DFT results

1. AlMo₃Nb₂ [No. 166]: r2SCAN phonon resistivity ρph perpendicular to c at room temperature 16.64 μΩ cm, phonon-induced electrical resistivity in the c direction at room temperature 19.06 μΩ cm, electron-phonon coupling constant λ 0.278, electron mean free path (EMFP) at room temperature 8.498 nm
2. Ga₂AlPd₂Y [No. 164], keeping the YPd₂ZnGa₂ lattice: r2SCAN electronic density of states near the Fermi level (within about 0.2 eV) 0.447 states/eV per atom, ħω_p (directional average) 5.556 eV, ωp (basal plane) 5.916 eV, ωp ∥ c 4.753 eV, bulk resistivity × MFP, directional mean 11.11 10⁻¹⁶ Ω m², in-plane ρ0 × λ (⊥ c) 9.938 10⁻¹⁶ Ω m²
3. Sc₃RhS₆ [No. 148]: vdW-DF2 volume per atom 21 Å3/atom
4. In3AlN3Sb [R3m]: r2SCAN minimum optical phonon frequency ω_min at the Γ point (imaginary modes negative) 24.72 1/cm
5. c-boron monophosphide, shear strain of +4.5% between the [110] and [001] directions: r2SCANh theoretical direct gap Eg,dir 3.610 eV, total energy per atom referenced to zero strain 14.89 meV/atom, shear stress 9.151 GPa; vs observed: BP (F-43m): smallest direct gap 4.25 eV (film, photo- and electroreflectance)
6. Ag₂MgSiSe₄ [No. 82], keeping the MgAg₂SiS₄ lattice: DD-RSH-CAM theoretical band gap 3.1 eV
7. Zn₃SSe₂ [No. 119], +2.4% biaxial (001) strain at constant perpendicular cell length: GW (G0W0@r2SCAN) theoretical band gap 2.6 eV
8. K₂CsAsO₄ [No. 121], under an applied pressure of 10 GPa: PBEsol (remark: without LO-TO splitting) top zone-centre optical mode 816 1/cm